Computed values

[rMS-RPBEl] TaTi2Mo5 (space group I4/mmm, #139): average volume per atom = 15.9 Å³ per atom
[DFT-LDA] NaGaSnO4 (space group I-4) (remark: doubtful: it relaxed to a cell whose proportions differ from the given one's by over 8%): average volume per atom = 15.0 Å³ per atom
[DFT-LDA] Y2Sc (space group Cmcm, #63): average volume per atom = 27.3 Å³ per atom
[r2SCAN meta-GGA] HfRuNiZn (space group Pmmm): average volume per atom = 14.3 Å³ per atom
[PET-MAD-S 1.6+D3(BJ) (machine-learned potential)] RaSrBr4 (space group R-3m, #166), (0001)-plane biaxial strain: +2%: average volume per atom = 37.2 Å³ per atom
[PET-OMat-S (machine-learned potential)] MgCrF6 (space group R-3, #148): average volume per atom = 13.2 Å³ per atom; vs experiment: volume = 12.29 Å³/atom (diffraction)
[mBEEF] Ba3SiS5 (space group I4/mcm, #140): average volume per atom = 27.7 Å³ per atom; vs experiment: Ba3SiS5 (Pnma): volume = 27.44 Å³/atom (diffraction)
[HISS] Zr3TaC (space group Pm-3m, #221): average volume per atom = 18.8 Å³ per atom
[MS2] ZrAl3-type Pd3In (space group I4/mmm, #139): average volume per atom = 15.7 Å³ per atom
[TM] ReB (space group Pnma, #62): average volume per atom = 10.1 Å³ per atom
[PET-MAD-S 1.6 (machine-learned potential)] Mg6ZnO7 (space group R-3m, #166): average volume per atom = 9.4 Å³ per atom
[HSE06 hybrid DFT] TaNb2N (space group Cmmm): average volume per atom = 14.7 Å³ per atom
[MACE-MPA-0 (machine-learned potential)] Ba2Fe2Rh2SbAs3 (space group C2, #5): average volume per atom = 22.0 Å³ per atom
[GGA-PBEsol] BaCa4Te5 (space group C2/m, #12): average volume per atom = 33.2 Å³ per atom
[GFN1-xTB (tight binding)] Al8NP7 (space group P-4m2, #115): average volume per atom = 20.3 Å³ per atom
[r2SCAN meta-GGA] MgPbAsP (space group I212121, #24): average volume per atom = 27.8 Å³ per atom
[DFT-LDA] In4P2AsSb (space group P3m1): average volume per atom = 27.7 Å³ per atom
[EAM (force field)] WMo2 (space group P4/nmm, #129): average volume per atom = 15.8 Å³ per atom
[PET-OMat-S (machine-learned potential)] Nb8Ag (space group I4/mmm, #139), (001)-plane biaxial strain: +0.5%: average volume per atom = 18.4 Å³ per atom
[rMS-RPBEl] TiAu3 (space group I4/mmm, #139): average volume per atom = 16.7 Å³ per atom
[PET-OMat-S (machine-learned potential)] MgCd2Te3 (space group P3m1, #156): average volume per atom = 35.7 Å³ per atom
[HSE06 hybrid DFT] Y2Ni2Ga (space group Immm): average volume per atom = 18.4 Å³ per atom
[Stillinger-Weber (force field)] Zn5S2Se2Te (space group R3m): average volume per atom = 23.0 Å³ per atom
[vdW-DF-cx] SrMg2Sn2 (space group I4/mmm, #139), uniaxial strain ∥ [110]: -1.2%: average volume per atom = 28.0 Å³ per atom